- yttrium tantalate (C2/m, monoclinic): GGA-PBEsol volume 15.1 Å3/atom [lab value: YTaO4 (P2/c): volume 12.25 Å³/atom (diffraction)]
- CaZrO3 (I4/mcm): rigid-ion Morse (force field) volume 13.4 Å3/atom [lab value: CaZrO3 (Pm-3m): volume 12.99 Å³/atom (diffraction)]
- delta-Pd2Al3 (P-3m1): EAM (force field) volume 17.7 Å3/atom
- ordered MoS<sub>1.5</sub>Se<sub>0.5</sub> (P2/m, monoclinic): PBE+D3(BJ) volume 17.9 Å3/atom
- ordered Sn<sub>0.75</sub>Ge<sub>0.25</sub> (Cc, monoclinic): r²SCAN volume 29.1 Å3/atom
- BaO<sub>12</sub>Sn<sub>4</sub>Sr<sub>3</sub> (Pmm2, orthorhombic): SevenNet-l3i5 (machine-learned potential) volume 14.0 Å3/atom
- ordered Zr<sub>0.5</sub>Ti<sub>0.5</sub>O<sub>2</sub> (I4<sub>1</sub>md, tetragonal): MACE-MPA-0 (machine-learned potential) volume 12.0 Å3/atom
- LaNiSi (I4<sub>1</sub>md, tetragonal): r²SCAN volume 20.4 Å3/atom
- S<sub>4</sub>ScSi<sub>4</sub>V<sub>2</sub>Y (I4mm, tetragonal): GGA-PBEsol volume 15.6 Å3/atom
- chalcopyrite zinc germanium arsenide: PET-OMat-S (machine-learned potential) volume 23.6 Å3/atom [lab value: volume 22.40 Å³/atom (diffraction)]
- c-boron phosphide: GGA-PBE volume 11.7 Å3/atom [lab value: volume 11.68 Å³/atom (diffraction)]
- silver copper sulfide (Cmcm, orthorhombic): PET-OMAD-S+D3(BJ) (machine-learned potential) volume 16.1 Å3/atom [lab value: volume 18.00 Å³/atom (diffraction)]
- titanium (Cmcm, orthorhombic): PET-OMat-S (machine-learned potential) volume 17.3 Å3/atom [lab value: Ti (P63/mmc): volume 17.64 Å³/atom (diffraction)]
- Hf2S3Se (Cm): r²SCAN+D3(BJ) volume 23.1 Å3/atom
- PtAgCu2 (Pmm2): EAM (force field) volume 13.7 Å3/atom
- monoclinic In2AlGaN4 (Pm, #6): revPBE volume 13.7 Å3/atom
- WMoN2 (P63/mmc): GGA-PBE volume 10.2 Å3/atom
- GeSb<sub>4</sub>Se<sub>8</sub>Sn (Cm, monoclinic): PET-OMAD-S+D3(BJ) (machine-learned potential) volume 24.4 Å3/atom
- ordered Sn<sub>0.5</sub>Ge<sub>0.5</sub> (P6<sub>3</sub>mc, hexagonal): SevenNet-0 (machine-learned potential) volume 30.0 Å3/atom
- InGaZnO4 (R3m): r²SCAN volume 11.6 Å3/atom
- A15 Nb<sub>3</sub>Sb: r²SCAN volume 18.4 Å3/atom [lab value: volume 18.19 Å³/atom (diffraction)]
- eta-AuSn<sub>4</sub> (Ccce, orthorhombic): GGA-PBE volume 26.2 Å3/atom [lab value: AuSn4 (Aea2): volume 24.84 Å³/atom (diffraction)]
- body-centered cubic gold: GGA-PBEsol volume 17.4 Å3/atom [lab value: Au (Fm-3m): volume 16.96 Å³/atom (diffraction)]
- α-sodium trioxovanadate(V) (C2/c, monoclinic): GGA-PBE volume 15.0 Å3/atom [lab value: NaVO3 (Cc): volume 13.74 Å³/atom (diffraction)]